We ran PET-OMat-S (machine-learned potential) on Ti2Pd (Fmmm) and found that its volume is 16 Å³ per atom. Experiment gives Ti2Pd (I4/mmm) a volume of 16.00 Å³/atom (diffraction).
We ran DFT-PBEsol on Ni2AgCuIn2 (P3m1) and found that its volume is 15 Å³ per atom.